DFT results

cubic SrTiO3 [Pm-3m], +2% uniaxial strain along [110], other dimensions held | rigid-ion Morse (force field) (remark: without LO-TO splitting) | highest zone-center phonon frequency 679 cm-1; vs expt.: unstrained SrTiO3 (cubic perovskite, Pm-3m): highest zone-centre phonon 546 cm⁻¹ (earlier experimental reports)
LiOH [P4/nmm], +2% biaxial strain in the (001) plane, other dimensions held | PBE+D3(BJ) | hole mass (harmonic mean over directions) 1.851 m_e | energy relative to the unstrained cell 1.212 meV/atom | mean in-plane stress, positive in tension 1.787 GPa
ZrTi3O8 [Cm], +1.6% biaxial strain in the (100) plane | DFT-PBE | volume 13.1 Å³/atom
ReO3-type WO<sub>3</sub>, -1% [001] uniaxial strain | MACE-MPA-0 (machine-learned potential) | energy relative to the unstrained cell 2.468 meV/atom | uniaxial stress, positive in tension -5.575 GPa